Simulation summary

Q: What does DFT (PBE) give for orthorhombic WO₃ in Cmcm, No. 63 (-3% uniaxial strain parallel to [100]) (remark: doubtful)?
A: The mh* (harmonic average over directions) is 1.657 m0.

Task: estimate the DFT (PBEsol) result for tetragonal Ta₂NbRu₃ in P4/mmm, No. 123 (applied [100]–[001] shear of +1.5%).
Answer: density of states N(E) averaged over approximately EF ± 0.2 eV 0.759 states/eV per atom, strain energy 0.892 meV atom⁻¹ and tangential stress 1.197 GPa

As measured, Pt (Fm-3m) has a C11 of 346.7 GPa (cubic, single crystal), a C12 of 250.7 GPa (fcc, 298 K) and a C44 of 76.5 GPa (fcc).
Task: estimate the GFN1-xTB (tight binding) result for Pt in Fm-3m.
Answer: stiffness matrix element C11 196.6 GPa, stiffness matrix element C12 192.0 GPa and stiffness matrix element C44 -23.37 GPa

Q: What does PBE+D3(BJ) give for SnZrS2Se2 in P2/m?
A: The formation energy per atom is -0.89 eV atom⁻¹.

Q: What does DFT (PBE) give for orthorhombic IrMoO₅ in Amm2, No. 38 (-1.5% biaxial strain parallel to (001))?
A: The lattice parameter a is 3.727 Å, the lattice parameter b is 3.885 Å, the c lattice constant is 12.55 Å, the D_calc is 6.727 g/cm3, the avg. NN distance rNN is 1.879 Å and the minimum first-shell distance around O is 1.784 Å.

Task: estimate the DFT (PBEsol) result for hexagonal RbMgF3 in P63/mmc (+2.4% biaxial strain in the (0001) plane).
Answer: strain energy 5.041 meV atom⁻¹ and average in-plane stress (tensile positive) 2.710 GPa

Q: What does DFT (PBEsol) give for monoclinic Sc₄In₄AlGaN₁₀ in Pm, No. 6?
A: The mean atomic volume is 11.3 Å³ per atom.

Q: What does DFT (LDA) give for rhombohedral B₂NP in R3m, No. 160?
A: The stiffness matrix element C44 is 187.1 GPa, the ν_VRH is 0.168, the empirically estimated Vickers hardness is 29.83 GPa, the polycrystalline P-wave velocity is 12.38 km s⁻¹, the polycrystalline transverse sound velocity is 7.819 km s⁻¹ and the Debye characteristic temperature from elastic data is 1252 K.

Q: What does DFT (PBEsol) give for rhombohedral Hf₃Sn₃N₈ in R3̄m, No. 166 (+2% biaxial strain parallel to (112̄0), zero out-of-plane strain)?
A: The avg. NN distance rNN is 2.146 Å, the minimum first-shell distance around Hf is 2.193 Å and the longest Hf–X distance (X = first-shell neighbor) is 2.206 Å.

Q: What does DFT (PBEsol) give for orthorhombic AuCdPb₈ in C222, No. 21 (at the lattice parameters of AuCdSn₈)?
A: The avg. NN distance rNN is 2.870 Å and the ⟨dNN⟩ (Pb site, 4-fold coordination) is 2.985 Å.

Task: estimate the PET-OMat-S (machine-learned potential) result for trigonal GaAlPAs in P3m1, No. 156 (+0.5% biaxial strain parallel to (0001)).
Answer: strain energy 0.574 meV atom⁻¹ and average in-plane stress (tensile positive) 0.821 GPa

Task: estimate the vdW-DF-cx result for tetragonal SiPdGe in P4/nmm, No. 129.
Answer: density of states N(E) averaged over approximately EF ± 0.2 eV 0.564 states/eV per atom

Task: estimate the DFT (r2SCAN) result for Na2CO3 in P63/mmc.
Answer: CBM effective mass 0.61 m0

Q: What does r2SCAN+rVV10 give for orthorhombic GaB₂Sb₂P in Amm2, No. 38?
A: The mean atomic volume is 23.1 Å³ per atom.

Task: estimate the PBE+U result for monoclinic LiCr₂Te₂O₁₀ in C2/m, No. 12.
Answer: formation energy per atom -1.59 eV atom⁻¹

Q: What does MACE-MPA-0 (machine-learned potential) give for rhombohedral Sc₂InGaS₆ in R3, No. 146?
A: The stiffness matrix element C44 is 25.45 GPa.

Q: What does DFT (PBE) give for Re2SeTe3 in Imm2?
A: The density of states N(E) averaged over approximately EF ± 0.4 eV is 0.567 states/eV per atom.

Task: estimate the DFT (PBE) result for a two-dimensional (2D) nanosheet of SnO.
Answer: calculated electronic band gap 2.52 eV

Experimentally, Sn (diamond, Fd-3m) at ambient pressure has a = 6.46 Å (gray tin) and a density of 5.765 g/cm³ (293 K).
Q: What does DFT (PBEsol) give for cubic Sn in Fd3̄m, No. 227 (at a pressure of 8 GPa)?
A: The lattice parameter a is 6.234 Å, the D_calc is 6.509 g/cm3, the avg. NN distance rNN is 2.699 Å and the ⟨dNN⟩ (Sn site, 4-fold coordination) is 2.699 Å.

Q: What does DFT (PBEsol) give for cubic La₃YAl₄O₁₂ in Im3̄m, No. 229?
A: The mean atomic volume is 10.5 Å³ per atom.

In the lab, Hg3S2Cl2 (I213) at ambient pressure shows an optical gap of 3.2 eV.
Q: What does PBE+D3(BJ) give for corderoite (Hg₃S₂Cl₂) in I2₁3, No. 199 (at a pressure of 2 GPa)?
A: The calculated smallest direct gap is 2.054 eV.

Q: What does MACE-MPA-0 (machine-learned potential) give for rock-salt MgSe in Fm-3m (+2.4% biaxial strain in the (111) plane)?
A: The mean atomic volume is 21.5 Å³ per atom.

Task: estimate the revPBE+SOC result for orthorhombic ZrAl₂Sn in Pmm2, No. 25 (+2% uniaxial strain parallel to [100]).
Answer: calculated electronic band gap 0.00 eV

Q: What does DFT (r2SCAN) give for a two-dimensional (2D) nanosheet of Sb₂S₃ (ΔL/L0 = +2% along the in-plane direction orthogonal to a shortest lattice vector, other dimensions clamped)?
A: The calculated electronic band gap is 1.46 eV.

Q: What does DFT (PBEsol) give for trigonal PtSi₅C₅Sn in P3m1, No. 156 (uniaxial ε_[11̄00] = +2.4%, ε⊥ = 0)?
A: The density of states N(E) averaged over approximately EF ± 0.4 eV is 0.134 states/eV per atom, the strain energy is 6.924 meV atom⁻¹ and the uniaxial stress (tension positive) is 7.499 GPa.

Q: What does PET-OMat-S (machine-learned potential) give for cubic CdAg₆Cl₈ in Fm3̄m, No. 225?
A: The mean atomic volume is 23.5 Å³ per atom.

Q: What does DFT (PBE) give for Mn3Co3Sn2 in P-4m2 (-1.6% biaxial strain in the (001) plane)?
A: The net magnetic moment μ is 1.52 Bohr magnetons per atom.

As measured, MnAs (P63/mmc) has a = 3.719, c = 5.702 Å (hexagonal NiAs-type, 300 K) and a density of 6.3 g/cm³.
Q: What does DFT (PBEsol) give for hexagonal MnAs in P6₃/mmc, No. 194?
A: The lattice parameter a is 3.575 Å, the c lattice constant is 5.351 Å, the D_calc is 7.283 g/cm3 and the avg. NN distance rNN is 2.459 Å.

Task: estimate the PBE+D3 result for rhombohedral Al₂SeS in R3m, No. 160.
Answer: calculated smallest direct gap 2.373 eV

Task: estimate the SevenNet-l3i5+D3(BJ) (machine-learned potential) result for SiGeP2O in P21.
Answer: mean atomic volume 16.5 Å³ per atom

Task: estimate the DFT (PBE) result for orthorhombic TaNbO₅ in Pmc2₁, No. 26.
Answer: mh* (harmonic average over directions) 1.749 m0

Task: estimate the SevenNet-l3i5 (machine-learned potential) result for InGaAsN in I212121.
Answer: minimum optical phonon frequency ω_min at the Γ point (imaginary modes negative) 69.20 1/cm